With r²SCAN, we obtain for Ti incorporated on the In sublattice (TiIn) (next to 4 As) in In2GaPAs2 in Imm2, no. 44 (1 of 10 replaced) a largest spin moment on one atom of 0.727 μB. Calculations on As substituting for S (site 7 of 7) in Sn4S7Se in Pm (1 in 14) with PBE+D3 yield a largest spin moment on one atom of 0.447 μB. With PBEsol, we obtain for CaMn2Sb2 in P-3m1, no. 164 (ε_biaxial = -2.4%, strain plane (0001) in the ordered-cell basis) a largest spin moment on one atom of 3.553 μB. Measurements on unstrained CaMn2Sb2 (trigonal CaAl2Si2-type, P-3m1) find an ordered moment of 2.8 μB (for Mn, neutron diffraction). With HSE06, we obtain for FeNi3B4 in Pm, no. 6 a largest spin moment on one atom of 2.241 μB.